First-principles data

| compound | symmetry | system | method | remark | result | experiment |
|---|---|---|---|---|---|---|
| Ca₃Zn₃BiAs₂H₃ | No. 146 | - | PBEsol+D3 | - | formation energy -0.63 eV atom⁻¹ | - |
| SrIrNiZn | No. 160 | - | MACE-MPA-0 (machine-learned potential) | without LO-TO splitting | highest optical phonon frequency at Γ 209 cm^-1 | - |
| Ba4SeTe3 | Pmmm | - | GGA-PBEsol | doubtful | conduction-band effective mass 0.36 m0 | - |
| Ta₂HfW₅ | No. 25 | - | PET-OMAD-S (machine-learned potential) | - | incompressibility 237 GPa | - |
| Ba₂LuFeO₆ | No. 225 | - | HSE06 | not the ground state | formation energy -2.47 eV atom⁻¹ | - |
| Cs3RbTe2 | P-4m2 | - | r²SCAN0 | - | theoretical minimum direct band gap 3.359 eV | - |
| ZrAuGe2 | P4/mmm | - | optB88-vdW | - | density of states within about 0.2 eV of the Fermi energy 0.420 states/eV per atom | - |
| TiTaMoIr | No. 216 | - | rMS-RPBEl | - | density of states within about 0.2 eV of the Fermi energy 0.267 states/eV per atom; ⟨v_F⟩ 4.672 10⁵ m/s | - |
| SrGaB₂S₃O₃ | No. 1 | - | GGA-PBEsol | - | V/N 15.1 A^3/atom | - |
| MnP-type platinum monogermanide | No. 62 | +1.5% biaxial strain in the (100) plane | HSE06 | - | V/N 16.5 A^3/atom | unstrained PtGe (Pnma): volume = 16.08 Å³/atom (diffraction) |
| PdGa | Pm-3m | - | HISS | - | density of states within about 0.2 eV of the Fermi energy 0.300 states/eV per atom; ⟨v_F⟩ 10.65 10⁵ m/s | - |
| MgCuIn | F-43m | - | PET-OMAD-S (machine-learned potential) | - | longitudinal acoustic velocity (polycrystalline average) 3.896 km/s; transverse acoustic velocity v_T in polycrystalline form 1.889 km/s; Debye characteristic temperature from elastic data 233.7 K | - |
| ordered Cd₀.₈Hg₀.₂Te | No. 119 | - | HISS | - | theoretical minimum direct band gap 1.435 eV | Cd0.8Hg0.2Te (alloy, F-43m): band gap = 1.05 eV (300 K, optical transmission) |
| Y₃RhAl₃Sn₂ | No. 189 | - | r²SCAN | - | phonon-limited basal-plane resistivity at 300 K 36.17 uOhm cm; phonon-limited resistivity along the c axis at 300 K 32.99 uOhm cm; electron-phonon coupling constant λ 0.257; electronic mean free path at T = 300 K 9.456 nm | - |
| Au₃Zn₂ | No. 12 | - | HSE06 | - | V/N 16.2 A^3/atom | - |
| MgHfZrPd | P4mm | - | r²SCAN+SOC | - | formation energy -0.41 eV atom⁻¹ | - |
| In3TiAl2Sb6 | Pmm2 | - | SevenNet-0 (machine-learned potential) | without LO-TO splitting | highest optical phonon frequency at Γ 276 cm^-1 | - |
| Cd4Zn4S7Se | P3m1 | - | PET-OMat-S (machine-learned potential) | - | incompressibility 57 GPa | - |
| ordered Si₀.₅Ge₀.₅Cl₂ | No. 31 | +1% biaxial strain in the (100) plane | rVV10 | - | V/N 28.6 A^3/atom | - |
| GaB₂NSb₂ | No. 156 | - | GGA-PBEsol | without LO-TO splitting | highest optical phonon frequency at Γ 876 cm^-1 | - |
| NiAs-type barium oxide | - | +2% biaxial strain in the (10-10) plane | rigid-ion Morse (force field) | without LO-TO splitting | highest optical phonon frequency at Γ 448 cm^-1 | unstrained BaO (Fm-3m): highest zone-centre phonon = 146 cm⁻¹ (infrared TO mode) |
| Zr₂Ge | No. 140 | - | mBEEF | - | V/N 19.7 A^3/atom | - |
| ZrGaGe₂ | No. 139 | - | PET-OMAD-S (machine-learned potential) | - | min. optical phonon freq. at Γ (imag. as negative) 97.48 cm^-1 | - |
| Ti₂PSe₂ | No. 12 | - | HSE12s | - | theoretical E_gap 0.00 eV | - |